DFT results

At the DFT-HSE06 level, NaNbO3 (space group R3c) shows a theoretical energy gap of 4.30 eV. Experimentally, NaNbO3 (Pbcm) has a band gap of 3.4 eV (approximate typical value).
At the DFT-r2SCAN level, Ba2Sr3Pd (space group Cmcm) shows a magnetic moment of 0.00 Bohr magnetons per atom.
According to DFT-r2SCAN, the (110) surface of Ta5GaSn2 (space group I4/mcm) has a surface energy σ of 1.90 J/m2.
At the DFT-r2SCAN level, a (010) slab of triclinic Cu2ZnGeTeS3 (space group P1, triclinic) shows a surface energy σ of 0.43 J/m2.
At the Boltzmann equation in r2SCAN+rVV10 level, monoclinic BiScO3 shows a fractional contribution of intermode tunnelling to κ_ph at T = 300 K from the phonon Boltzmann equation in r2SCAN of 21.11 %, a κ_L,max/κ_L,min at 300 K (r2SCAN, BTE) of 1.25, a minimum principal component of κ_ph(300 K) from the BTE at the r²SCAN level of 2.15 W/(m·K), a r2SCAN Boltzmann-equation mean phonon linewidth relative to frequency at 300 K of 3.17 % and a direction-averaged lattice contribution to the thermal conductivity at 300 K from Boltzmann transport theory at the r2SCAN level of 2.36 W/(m·K).
At the DFT-r2SCAN level, Sr2PtN2 (space group I4/mmm) shows a frequency of the highest optical mode at q = 0 neglecting LO–TO splitting of 718 cm^-1, a frequency of the lowest-lying optical mode of 110 cm^-1 and a root mean square phonon frequency ω_rms of 291 cm^-1.
According to DFT-r2SCAN, tetragonal GaAs (space group I4/mmm, tetragonal) has a volume of 20.0 Å3/atom. Experiment gives GaAs (F-43m) a volume of 22.59 Å³/atom (diffraction).
According to DD-r2SCANH, monoclinic K2NdAs5O15 (space group Cc, monoclinic) (remark: 4f levels left out) has a theoretical energy gap of 7.34 eV.
According to r2SCAN+rVV10, Cu2ZnSiTe2S2 (space group C2) has a volume of 21.6 Å3/atom.
At the DFT-r2SCAN level, a (100) slab of orthorhombic Mg3HfPt4 (space group Pmma, orthorhombic) shows a surface energy σ of 1.38 J/m2.
At the G0W0@r2SCAN level, ZrCu3 (space group Pmmn) (start: r²SCAN) shows an inelastic lifetime τ of 2 eV electrons in the G0W0 approximation of 6.9 fs, an electron λ_inel (2 eV, G₀W₀) of 2.0 nm, an inelastic lifetime τ of 2 eV holes in the G0W0 approximation of 10.2 fs, a hot-hole inelastic mean free path λ_h at 2 eV from one-shot GW of 2.1 nm and an electron λ_inel (5 eV, G₀W₀) of 0.72 nm.
According to DFT-r2SCAN, LaNb7O12 (space group P21/c) has a phonon mean-free-path at a normalised accumulated thermal conductivity of 0.5 at 300 K (Peierls–Boltzmann equation, r²SCAN) of 43.0 nm and a four-phonon scattering rate of heat-carrying phonons normalized to their total rate at 300 K (Boltzmann equation, r2SCAN functional) of 4.6 %.
At the DFT-r2SCAN level, monoclinic Ca3La2Sb3O14 (space group C2/m, monoclinic) shows a mass density of 5.44 g/cm³, a signed distance to the hull of all other phases (positive above) of 47 meV/atom, a cohesive energy per atom of 5.39 eV/atom and a D(E_F) of 0.29 per eV per atom.
According to DFT-r2SCAN, orthorhombic Zr2Pd3P3 (space group Pnma, orthorhombic) has an E_f of -0.99 eV/atom.
At the DFT-r2SCAN level, tetragonal Fe3CoAl4 (space group P4/mmm, tetragonal) shows a mass density of 5.66 g/cm³, a signed distance to the hull of all other phases (positive above) of 15 meV/atom, a cohesive energy per atom of 4.44 eV/atom and a D(E_F) of 0.23 per eV per atom.
At the r2SCAN+U level, tetragonal Y2VO4(AsO4) (space group I-4m2, tetragonal) shows a mass density of 4.52 g/cm³ and a signed distance to the hull of all other phases (positive above) of 0 meV/atom.